{"compound": "BaPdIn", "space_group": "C2/m", "method": "HISS", "calculated bandgap [eV]": 0.0}
{"compound": "reidite (zirconium(IV) silicate)", "system": "titanium-on-zirconium substitution, 1/4 substitution", "method": "BLYP", "calculated max. energy gap near EF [eV]": 2.439, "calculated HOMO-LUMO energy gap ΔEHL [eV]": 2.439, "experimental value": "undoped ZrSiO4 (phase not stated): band gap = 6.5 eV"}
{"compound": "IrPtSi", "space_group": "F-43m, #216", "method": "HISS+SOC", "calculated bandgap [eV]": 0.0}
{"compound": "Ti2MnFe(110) surface", "space_group": "Fm-3m, #225", "system": "film thickness 4.1 Å", "method": "rev-vdW-DF2+SOC", "remark": "doubtful", "vacuum work function [eV]": 4.4}
{"compound": "LaAuSi", "space_group": "P63mc, #186", "system": "neutral lanthanum vacancy, 24-atom host supercell, chemical potentials taken from the elemental phases", "method": "LDA", "remark": "doubtful: it includes the strain energy of another functional's geometry", "ΔEf [eV]": 4.6}
{"compound": "CeAu4ZnGa", "space_group": "I-4m2, #119", "method": "PBEsol", "longitudinal sound velocity vl (polycrystalline) [km s⁻¹]": 3.473, "aggregate shear-wave velocity VS [km s⁻¹]": 1.515, "ΘD (elastic) [K]": 193.2}
{"compound": "Hf6VC7", "space_group": "C2/m, #12", "system": "neutral carbon vacancy (site 4 of 4), 42-atom host supercell, chemical potentials taken from the elemental phases", "method": "PET-MAD-S 1.6 (machine-learned potential)", "ΔEf [eV]": 0.3}
{"compound": "ZrPt5As", "space_group": "P4/mmm, #123", "system": "tin-on-arsenic substitution, 1/4 substitution", "method": "LDA", "remark": "doubtful: it includes the strain energy of another functional's geometry", "substitutional energy [eV]": -0.3}
{"compound": "CeNi9Si2", "space_group": "I41/amd, #141", "system": "platinum-on-nickel substitution (12-fold site), 1/18 substitution", "method": "PBEsol", "substitutional energy [eV]": -0.5}
{"compound": "Cu3Sn(11-20) surface", "space_group": "P63/mmc, #194", "system": "film thickness 11.0 Å", "method": "LDA", "remark": "doubtful: it includes the strain energy of another functional's geometry", "specific surface energy [J/m²]": 1.6}
{"compound": "Ga3NPAs", "space_group": "Imm2, #44", "method": "HSE06", "enthalpy of formation [eV atom⁻¹]": -0.3}
{"compound": "L12 Fe3Ga", "space_group": "Pm-3m, #221", "system": "titanium-on-gallium substitution, 11.1% Ti-doped", "method": "PBEsol+DMFT", "largest long-lived d-shell local moment in the paramagnetic state [μB]": 1.680, "largest equal-time local magnetic moment of any d shell [μB]": 2.265}
{"compound": "Ca2Zn2As3", "space_group": "P-1, #2", "system": "neutral arsenic-on-calcium antisite defect (10-fold site), 28-site supercell", "method": "HSE06", "calculated HOMO-LUMO energy gap ΔEHL [eV]": 0.000}
{"compound": "Al5N4As", "space_group": "Cm", "system": "neutral N vacancy (site 1 of 2), 30-atom cell, from the pure elements", "method": "r2SCAN+SOC", "remark": "doubtful: it includes the strain energy of another functional's geometry", "ΔEf [eV]": 4.5}
{"compound": "Pb2Sb2O4ICl", "space_group": "Amm2, #38", "method": "PBE0", "calculated bandgap [eV]": 3.5}
{"compound": "TiCoPtAl", "space_group": "I-4m2, #119", "system": "hafnium-on-titanium substitution, 1/8 substitution", "method": "PET-MAD-S 1.6 (machine-learned potential)", "substitutional energy [eV]": 0.2}
{"compound": "sodium zinc arsenate (NaZnAsO4)", "space_group": "I-4, #82", "method": "r2SCAN", "enthalpy of formation [eV atom⁻¹]": -1.7}
{"compound": "CoNiCu3", "space_group": "R3m, #160", "method": "MACE-MPA-0 (machine-learned potential)", "compression modulus [GPa]": 157}
{"compound": "K5AuI4", "space_group": "I4/mmm", "system": "neutral Li interstitial, 30-atom cell, from the pure elements", "method": "r2SCAN", "ΔEf [eV]": 1.0}
{"compound": "HfNb4N5", "space_group": "I4/m", "system": "(100) surface, 3.5 Å film", "method": "HISS", "remark": "doubtful: it includes the strain energy of another functional's geometry", "specific surface energy [J/m²]": 1.8}
{"compound": "Na2ScO6I", "space_group": "R-3, #148", "method": "LDA", "effective mass of electrons [m₀]": 0.74}
{"compound": "Zr4IrGa", "space_group": "P4/mcc, #124", "system": "neutral gallium vacancy, 24-atom host supercell, chemical potentials taken from the elemental phases", "method": "HSE06", "remark": "doubtful: it includes the strain energy of another functional's geometry", "ΔEf [eV]": 2.6}
{"compound": "WTi3C4", "space_group": "I4/mmm, #139", "method": "LDA", "mean density of states in a window of roughly ±0.4 eV centred on EF [states/eV per atom]": 0.305}
{"compound": "strontium metatantalate (SrTa2O6)", "space_group": "C2/m, #12", "method": "r2SCAN", "cell parameter a [angstrom]": 10.01, "b lattice parameter [angstrom]": 3.870, "c [angstrom]": 7.571, "ρ [g/cm3]": 6.811, "average nearest-neighbor distance [angstrom]": 1.951, "conventional unit cell angle β [degrees]": 114.9}
{"compound": "ZrSSe", "space_group": "P63mc, #186", "system": "neutral selenium vacancy, 24-atom host supercell, chemical potentials taken from the elemental phases", "method": "LDA", "remark": "doubtful: it includes the strain energy of another functional's geometry", "ΔEf [eV]": 3.5}
{"compound": "BaMgF4", "space_group": "Cmc21", "system": "(010) surface, 21.9 Å film", "method": "BEEF-vdW", "calculated Eg^dir [eV]": 6.471, "experimental value": "bulk BaMgF4 (Cmc21): optical gap = 9.5 eV (absorption onset from transmission and excitation spectra)"}
{"compound": "Ag3Sb", "space_group": "P63/mmc, #194", "method": "HSE06", "remark": "doubtful: it includes the strain energy of another functional's geometry", "enthalpy of formation [eV atom⁻¹]": 0.0, "experimental value": "Ag3Sb (phase not stated): formation enthalpy = -23 kJ/mol (298 K)"}
{"compound": "CaMg14Zr", "space_group": "P4/mmm, #123", "system": "neutral calcium-on-magnesium antisite defect (site 4 of 5), 32-atom host supercell, chemical potentials taken from the elemental phases", "method": "LDA", "remark": "doubtful: it includes the strain energy of another functional's geometry", "ΔEf [eV]": 0.1}
{"compound": "Sn3Sb2As", "space_group": "I4/mmm, #139", "method": "LDA", "calculated bandgap [eV]": 0.0}
{"compound": "TiCrAlC", "space_group": "P-6m2, #187", "system": "neutral carbon vacancy, 32-site supercell", "method": "r2SCAN", "mean density of states in a window of roughly ±0.4 eV centred on EF [states/eV per atom]": 0.528, "spin polarization near the Fermi level [%]": 13.11, "net spin magnetic moment per cell [μB]": 13.45}
{"compound": "Ni5Cu4", "space_group": "I4/mmm, #139", "method": "HSE12s", "remark": "doubtful: the run may have ended in a false, metastable or unconverged electronic or spin state", "mean density of states in a window of roughly ±0.2 eV centred on EF [states/eV per atom]": 0.207, "spin polarization near the Fermi level [%]": -8.13, "maximum spin magnetic moment on a single atom [μB]": 0.985}
{"compound": "Mg2RuH6", "space_group": "Fm-3m", "system": "(111) surface, 11.4 Å film", "method": "TASK", "conduction band minimum below the vacuum level [eV]": 1.3}